Within PET-MAD-S 1.6 (machine-learned potential), GeHf₅N₈ in I4̄ is found to have a volume of 12.9 Å³/atom.

ordered GaP₀.₅Sb₀.₅ in P4̄m2 (cell parameters taken from In₂PSb) was studied in DFT-PBEsol (remark: doubtful), where its elastic constant C44 equals 28.74 GPa, its Poisson's ratio (Hill average) equals 0.034, its longitudinal speed of sound in a polycrystal equals 3.644 km/s, its transverse speed of sound in a polycrystal equals 2.530 km/s and its elastic Debye temperature equals 264.2 K.

In₂AlAs₃ in I4̄m2 (-1% [110] uniaxial strain) was studied in GLLB-SC, where its theoretical band gap equals 0.87 eV.

Rb₃TiF₇ in P4/mbm (-1% [100] uniaxial strain) was studied in DFT-PBE, where its volume equals 18.9 Å³/atom. In experiments on unstrained Rb3TiF7 (P4/mbm), the volume is 18.28 Å³/atom (diffraction).

ordered Ba₀.₅Sr₀.₅TiO₃ in P4mm ((001) biaxial strain, ε = -1.5%) was studied in DFT-PBEsol (remark: doubtful), where its mean electron effective mass equals 0.56 m_e.

Within PET-OMat-S (machine-learned potential), PtCu₃Al₈ in C222 is found to have a lowest optical phonon at the zone centre (negative if imaginary) of 44.04 cm⁻¹.

La₂YLuO₆ in Pm (+3% [100] uniaxial strain) was studied in DFT-PBE, where its lattice constant a equals 6.115 Å, its lattice constant b equals 3.777 Å, its lattice constant c equals 6.546 Å, its density equals 7.004 g/cm³, its mean distance to the nearest neighbour equals 2.263 Å and its shortest distance from Lu to its first shell of neighbours equals 2.169 Å.

Within PET-MAD-S 1.6 (machine-learned potential), TiPtSi in Pnma ((010) biaxial strain, ε = +1%) is found to have a volume of 14.9 Å³/atom.